{"formula": "ScYN2", "sg": "P4/mmm", "xc": "HSE03", "calculated smallest direct gap [eV]": 0.756}
{"formula": "ordered Mg0.5Zn0.5O", "sg": "Pmn21", "case": "at 10 GPa", "xc": "r²SCAN+rVV10", "volume [Å³/atom]": 11.0}
{"formula": "V2Ba2LiGe", "sg": "Fddd", "xc": "DFT-PBE", "volume [Å³/atom]": 28.5}
{"formula": "TiSi3O8", "sg": "P3m1", "case": "P3m1 order with 50% unlike pairs", "xc": "DFT-PBEsol", "volume [Å³/atom]": 18.7}
{"formula": "Cr4S3OBr4", "case": "two-dimensional crystal, +1% biaxial strain in its plane", "xc": "DFT (LDA)", "largest spin moment on one atom [μB]": 3.209, "energy relative to the unstrained cell [meV/atom]": 2.025, "mean in-plane stress, positive in tension [N/m]": 1.269}
{"formula": "AlCoIrW", "sg": "P4mm", "xc": "DFT-r2SCAN", "volume [Å³/atom]": 13.2}
{"formula": "SnGeBi4Se8", "case": "sheet", "xc": "optB88-vdW", "remark": "doubtful", "work function [eV]": 5.91}
{"formula": "InSb3Se3Te3", "sg": "R3m", "xc": "PBE+D3(BJ)", "formation energy [eV/atom]": -0.22}
{"formula": "Li4NCl", "sg": "R-3m", "xc": "DFT-PBEsol", "elastic constant C33 [GPa]": 76.03, "elastic constant C44 [GPa]": 27.76}
{"formula": "GaY3N4", "sg": "Cmmm", "case": "on the lattice of Y3InN4", "xc": "DFT-PBEsol", "mean distance to the nearest neighbour [Å]": 2.353, "mean distance from the Ga site to its 6 nearest neighbours [Å]": 2.380}
{"formula": "CrKF4", "sg": "Fd-3m", "xc": "PBE+U", "volume [Å³/atom]": 13.3}
{"formula": "In2YLaO6", "sg": "P3m1", "case": "at 9 GPa", "xc": "DFT-PBEsol", "hole mass (harmonic mean over directions) [m_e]": 3.589}
{"formula": "Sn4Pb2S3Se3", "sg": "Pm", "case": "-1.5% uniaxial strain along [001]", "xc": "rSCAN", "volume [Å³/atom]": 27.1}
{"formula": "TiO2", "sg": "Pbcn", "case": "on the lattice of SnO2", "xc": "DFT-r2SCAN", "mean distance to the nearest neighbour [Å]": 1.896, "mean distance from the Ti site to its 6 nearest neighbours [Å]": 2.081}
{"formula": "HI (hydrogen iodide)", "sg": "Cmc21", "xc": "PET-MAD-S 1.6+D3(BJ) (machine-learned potential)", "volume [Å³/atom]": 27.6, "measured": "HI (C2/c): volume = 28.91 Å³/atom (diffraction)"}
{"formula": "Ru2Cu3AgS6", "sg": "C2/m", "xc": "AM05", "remark": "doubtful: it includes the strain energy of another functional's geometry", "formation energy [eV/atom]": -0.04}
{"formula": "Y2Sc2InN5", "sg": "I4/mmm", "xc": "DFT-PBEsol", "calculated band gap [eV]": 0.23}
{"formula": "NiSi2 (nickel disilicide)", "sg": "Fm-3m", "xc": "DFT-PBE", "remark": "without LO-TO splitting", "highest zone-center phonon [cm-1]": 312}
{"formula": "VYSe4", "sg": "P-6m2", "xc": "DFT (LDA)", "spin polarisation near the Fermi level [%]": -9.64, "largest spin moment on one atom [μB]": 0.884}
{"formula": "LaFe5Ga", "sg": "Pnma", "xc": "DFT-PBE", "formation energy [eV/atom]": -0.03}
{"formula": "Al3P2As", "sg": "P3m1", "case": "+0.5% uniaxial strain along [0001]", "xc": "GW (G0W0@PBE)", "calculated band gap [eV]": 1.93}
{"formula": "Ge5Si2C", "sg": "P3m1", "case": "+3% uniaxial strain along [11-20]", "xc": "DFT-PBEsol", "volume [Å³/atom]": 19.7}
{"formula": "Sb2Se3 (antimony selenide)", "case": "two-dimensional crystal", "xc": "SCAN", "ionization potential [eV]": 5.40}
{"formula": "rhombohedral Bi2Se3", "sg": "R-3m", "case": "+1.6% biaxial strain in the (0001) plane", "xc": "PBE+D3(BJ)", "volume [Å³/atom]": 28.6, "measured": "unstrained Bi2Se3 (R-3m): volume = 28.38 Å³/atom (diffraction)"}